Simulation summary

Sb5Te4 in P-3m1 was studied in r²SCAN, where its energy width of the hyperbolic regime equals 0.00 eV, its C* value in CIELAB colour space equals 2, its L* equals 90, its CIE a* equals 0.00, its CIELAB yellow-blue coordinate b* equals -2 and its lowest plasma energy ħω_p over all polarisations equals 3.08 eV.

NaAlBr4 in I41/a was studied in r²SCAN, where its E_form equals -1.46 eV atom⁻¹.

Within a learned potential, at 300 K with vibrations, on a structure that the potential relaxed and DFT didn't, Zr2SnB2 in P-6m2 is found to have a volume at 300 K from a machine-learned potential including vibrational effects of 14.97 Å3/atom.

Within PBEsol, rhombohedral Bi2Se3 in R-3m is found to have a V/N of 28.3 Å3/atom. When Bi2Se3 (R-3m) is measured, the volume is 28.38 Å³/atom (diffraction).

Within r2SCAN+rVV10, LaBi2Te in Cmcm is found to have a ρ of 8.46 g/cm^3, an energy relative to the most stable decomposition products of 144 meV per atom, a cohesive energy E_c of 3.89 eV atom⁻¹ and a density of states at the Fermi level of 0.33 per eV per atom.

NaSbO2 in C2/c was studied in a calculation of effective masses (r2SCAN on HSE06's structure, without spin-orbit coupling), where its minimum eigenvalue of the hole effective-mass tensor equals 0.78 m₀, its effective hole mass m_h* along the direction of largest mass equals 2.88 m₀, its splitting between the top two valence bands at the VBM equals 1.25 eV, its smallest splitting between the lowest and next conduction bands near the conduction band minimum equals 1.41 eV and its minimum splitting between the top two valence bands near the VBM equals 0.87 eV.

ReZn in P-6m2 was studied in PBEsol, where its E_form equals 0.02 eV atom⁻¹.

Y2O2Se in P-3m1 was studied in r²SCAN, where its optical dielectric constant equals 5.07, its minimum optical phonon frequency at q = 0 equals 139 cm^-1 and its highest zone-centre vibrational frequency including the LO shift equals 572 cm^-1.

KBaAg in Cmcm was studied in PBE, where its magnetization M equals 0.00 μ_B/atom.

Within r²SCAN, Ag3O in P6322 is found to have a ρ of 8.84 g/cm^3, an energy relative to the most stable decomposition products of 84 meV per atom, a cohesive energy E_c of 2.91 eV atom⁻¹ and a density of states at the Fermi level of 0.15 per eV per atom.

TaNbO3Cl4 in P1 was studied in r2SCAN+D4, where its low-frequency dielectric constant equals 30.3.

ordered In0.5Ga0.5Br in Pmma was studied in a fit to the RPA's screening (on r2SCAN's bands), where its inverse range of the dielectric screening equals 1.14 Å⁻¹.

Within PBE, for the best-conducting or the mean polarisation, MgIn2 in I41/amd (wavelength: 633, thickness: 10) is found to have a lowest plasmon energy for the electric field along the most conductive direction or averaged over directions of 11.10 eV.

Within isotropic Eliashberg theory in PBEsol, Rh3PtP2 in P-4m2 is found to have an isotropic Eliashberg T_c of 0.0 K.

Within r2SCAN+U, Na2NiF5 in P4/m is found to have a min ω_opt(Γ) over both magnetic orders of 58 cm^-1 and a spin-phonon frequency shift Δω at Γ of 49 cm^-1.

Within r²SCAN, Ni2FeGe in P4/mmm is found to have a ρ of 8.84 g/cm^3, a cohesive energy E_c of 4.60 eV atom⁻¹ and a density of states at the Fermi level of 0.343 per eV per atom.